Computed values

According to r²SCAN, tetragonal La3SnN2 (I4/mmm, tetragonal) (under an applied pressure of 2 GPa) has a volume of 24 Å³ per atom.

At the MACE-MPA-0 (machine-learned potential) level, tetragonal Ta4Pd (I4/m, tetragonal) shows a volume of 18 Å³ per atom.

At the HSE level, WMo5N3 (P3m1) (+2% biaxial strain in the (0001) plane) shows a volume of 12 Å³ per atom.

At the GGA-PBEsol level, In2Al4As3P3 (P3m1) (-0.75% biaxial strain in the (0001) plane) shows a volume of 23 Å³ per atom.

At the SevenNet-0 (machine-learned potential) level, monoclinic Ag2SiS3 (P2_1/c, monoclinic) shows a volume of 23 Å³ per atom.

According to r²SCAN, orthorhombic Cs2PdS2 (Cmc2_1, orthorhombic) (-2.4% (100) biaxial strain) has a volume of 29 Å³ per atom.

According to rVV10, trigonal Sb4TeSe3Cl4 (P3m1, trigonal) (-0.8% (0001) biaxial strain) has a volume of 29 Å³ per atom.

At the WC level, tetragonal Ca2BiI (P4/mmm, tetragonal) shows a volume of 33 Å³ per atom.

At the GGA-PBEsol level, rhombohedral YLuC3N6 (R3, rhombohedral) shows a volume of 15 Å³ per atom.

According to HSE, hexagonal UHg2 (P6/mmm, hexagonal) has a volume of 23 Å³ per atom. In the lab, it shows a volume of 23.00 Å³/atom (diffraction).

At the N12 level, tetragonal Sc5Co4Pd (P4/mmm, tetragonal) (-2% (001) biaxial strain) shows a volume of 15 Å³ per atom.

According to HSE, HgZn2Cd2STe4 (P1) (P1 order with 67% unlike pairs) has a volume of 30 Å³ per atom.

At the PET-OMat-S (machine-learned potential) level, Sr2MnNbO6 (Fm-3m) shows a volume of 13 Å³ per atom.

According to r²SCAN, rhombohedral Ca4As2ClI (R-3m, rhombohedral) has a volume of 29 Å³ per atom.

At the r²SCAN+D3(BJ) level, rhombohedral technetium hexafluoride (R-3, rhombohedral) (under an applied pressure of 1 GPa) shows a volume of 13 Å³ per atom.

At the GGA-PBEsol level, tetragonal TaGeAs (P4/nmm, tetragonal) shows a volume of 17 Å³ per atom.

According to PET-OMAD-S (machine-learned potential), cubic RuPt (Pm-3m, cubic) has a volume of 15 Å³ per atom.

At the HSE level, hexagonal TiVIr6 (P-6m2, hexagonal) (under an applied pressure of 20 GPa) shows a volume of 13 Å³ per atom.

According to r²SCAN, Pb5SnS5Se (Pm) (+1% uniaxial strain along [100]) has a volume of 27 Å³ per atom.

At the r²SCAN level, Mn4Fe3Ni (I4/mmm) shows a volume of 12 Å³ per atom.

According to GGA-PBEsol, Sn3Ge4Si3 (Imm2) has a volume of 25 Å³ per atom.

According to r²SCAN, tetragonal copper aluminum oxide (I-42d, tetragonal) has a volume of 11 Å³ per atom. In experiments on CuAlO2 (R-3m), the volume is 10.04 Å³/atom (diffraction).

According to r²SCAN, Al5GaAs5Se (P1) has a volume of 19 Å³ per atom.

According to PET-OMAD-S (machine-learned potential), zinc-blende cadmium sulfide has a volume of 25 Å³ per atom. Measurements on it find a volume of 24.81 Å³/atom (diffraction).

At the r²SCAN+rVV10 level, monoclinic ZrMo2Se4Te2 (Cm, monoclinic) shows a volume of 24 Å³ per atom.

According to MACE-MPA-0 (machine-learned potential), KBa2O6I (R-3) has a volume of 17 Å³ per atom.

According to rVV10, monoclinic HfZrPtS6 (Cm, monoclinic) has a volume of 22 Å³ per atom.

According to GGA-PBEsol, Zr2SiGeO8 (Pmma) has a volume of 11 Å³ per atom.

According to PET-MAD-S 1.6+D3(BJ) (machine-learned potential), triclinic LaY5Sc2O12 (P1, triclinic) has a volume of 14 Å³ per atom.

According to r²SCAN, Cr2Ir3Pt3 (Fmmm) has a volume of 14 Å³ per atom.

At the vdW-DF2 level, orthorhombic Ru2CoNiAl4 (Immm, orthorhombic) shows a volume of 13 Å³ per atom.

According to r²SCAN, hexagonal tungsten trioxide (P6/mmm, hexagonal) has a volume of 15 Å³ per atom. In experiments on WO3 (P6/mmm), the volume is 14.99 Å³/atom (diffraction).